Cu₄In₂Al₂S₆TeSe (P1, No. 1) | DFT (r2SCAN) | mean atomic volume 21.1 Å³ per atom
IrCu₆ (Fmmm, No. 69) | DFT (r2SCAN) | mass density 11.16 g cm⁻³ | ⟨d_NN⟩ 2.464 Å | unit-cell parameter a 2.679 Å | lattice parameter b 4.321 Å | unit-cell parameter c 29.50 Å | mean bond length between the Ir site and its 14 nearest neighbours 2.741 Å
InGaS₃ (P6₁, No. 169) | B1WC | calculated band-gap energy 3.17 eV; vs experiment: band gap 2.73 eV (imaging spectroscopic ellipsometry)
MgAu₅Hg₂ (I4/mmm, No. 139) | vdW-DF3-opt2 | mean atomic volume 18.5 Å³ per atom
C₂H₉N₁₁O₈ (C2/c, No. 15) | rVV10 (remark: doubtful) | CBM effective mass 5.41 m_0
PuCoC2 (Amm2), +2.25% biaxial strain in the (001) plane, other dimensions held | CHGNet 0.3.0 (machine-learned potential) (remark: without LO-TO splitting) | highest Γ-point phonon frequency 1060 cm⁻¹
YGaGe (P6₃/mmc, No. 194) | PET-OMAD-S (machine-learned potential) (remark: without LO-TO splitting) | highest Γ-point phonon frequency 269 cm⁻¹
Ag₅Al₄ (Immm, No. 71) | EAM (force field) (remark: without LO-TO splitting) | highest Γ-point phonon frequency 254 cm⁻¹